DFT results

Calculations on 4H-zinc sulfide (P63mc) with DFT (PBE) yield a volume per atom of 20.2 A^3/atom. Experiment gives it a volume of 19.81 Å³/atom (4-layer polytype, diffraction).
With DFT (PBEsol), we obtain for the (001) surface of AuCu2Sn (Cmcm) (4.4 Å film) a workfunction of 4.56 eV.
With DFT (PBE), we obtain for GeSb2Se4 (R-3m) an a-axis lattice constant of 4.011 Å, a unit-cell edge length c of 37.60 Å, a mass density of 6.011 g/cm³, an average nearest-neighbor distance of 2.799 Å and a closest atom–atom distance of 2.760 Å.
With DFT (PBEsol), we obtain for a 2D sheet of HfO2 (hafnium oxide) (P-3m1) (3 layers) a theoretical bandgap of 4.58 eV. In the lab, bulk HfO2 (monoclinic, P21/c) shows a band gap of 5.7 eV.
Calculations on Al3InPAs3 (Amm2) with PW91 yield a formation enthalpy of -0.47 eV atom⁻¹.
With PBE0@PBE, we obtain for α-cristobalite silica (001) (P41212) (8.8 Å film) an ionization potential (IP) of 9.92 eV. When SiO2 (amorphous) is measured, the ionisation energy is 9.4 eV.
Calculations on a neutral missing Al atom in D019 yttrium trialuminide (24-atom cell) with DFT (PBEsol) yield an average outward displacement of the defect's nearest neighbors of -0.008 Å and a largest atomic shift in the host crystal of 0.055 Å.
With TPSS, we obtain for cobalt nickel cadmium antimonide (CoNiCd2Sb8) (P-1) (remark: doubtful: it includes the strain energy of another functional's geometry) an enthalpy of mixing ΔH_mix from the P21/c end members NiCdSb4 and CoCdSb4 of -0.128 meV/atom.
Calculations on WC-type tantalum carbide (P-6m2) with DFT (PBE) yield an a-axis lattice constant of 3.053 Å and a unit-cell edge length c of 2.881 Å.
With MACE-MPA-0+D3(BJ) (machine-learned potential), we obtain for Bi2Sb4Te9 (Cm) a lowest q = 0 optical phonon frequency ν_opt (minus sign if imaginary) of 39.93 cm⁻¹.
Calculations on a (100)-oriented slab of SnSb (tin antimonide) (about 15 Å thick, with Ge for the outermost Sn) with DFT (PBE) (remark: doubtful) yield an electronic density of states near the Fermi level (within about 0.2 eV) of 0.411 states/eV per atom.
With DFT (PBE), we obtain for the (11-20) surface of GaInPSb (R3m) (8.5 Å film) an ionization potential (IP) of 4.82 eV.
Calculations on tantalum vanadium carbide (Ta2VC3) (P-3m1) with PET-OMat-S (machine-learned potential) yield a volume per atom of 10.5 A^3/atom.
With r2SCAN meta-GGA, we obtain for the (101) surface of CaFe2P2 (I4/mmm) (7.1 Å film) (remark: doubtful) a workfunction of 4.68 eV.
With PBE+D3(BJ), we obtain for substitutional Bi on the Se site in ordered SnS1.5Se0.5 (P2/m) (1 in 4) (remark: doubtful) a net spin magnetization integrated over the cell of 0.259 μB and a maximum spin magnetic moment on a single atom of 0.044 μB.
With DFT-LDA, we obtain for substitutional Ga on the Si site in ordered Ge0.5Si0.5O2 (Cmmm) (1 in 4) a substitution energy E_sub of 4.54 eV.
Calculations on Zn substituting for Fe in LaFeSi (P4/nmm) (1 in 8) with r²SCAN+rVV10 yield a substitution energy E_sub of 0.09 eV.
Calculations on Cs2PbGeI6 (P4/m) with TPSS yield a CBM effective mass of 0.19 m0.
Calculations on the (100) surface of In2Al3As5 (Imm2) (4.1 Å film) with PBE0@PBE yield a theoretical bandgap of 3.08 eV.
Calculations on ordered Si0.5Ge0.25Sn0.25 (11-20) (P3m1) (8.2 Å film, hydrogen-capped) with PW91 yield a theoretical bandgap of 1.38 eV.
With DFT (PBEsol), we obtain for Ca4PSbO (100) (I4mm) (9.1 Å film) an average nearest-neighbor distance of 2.527 Å, a film thickness (nucleus to nucleus) of 7.227 Å and a closest atom–atom distance of 2.253 Å.
With PET-OMat-S (machine-learned potential), we obtain for Mg3CdN2I2 (Cmm2) a formation enthalpy of -0.53 eV atom⁻¹.
Calculations on Ti4Pt4SnPb3 intermetallic (P-43m) with DFT (PBEsol) yield a B_0 of 140 GPa.
With DFT (PBEsol), we obtain for Ti4VCN4 (Immm) a theoretical bandgap of 0.00 eV.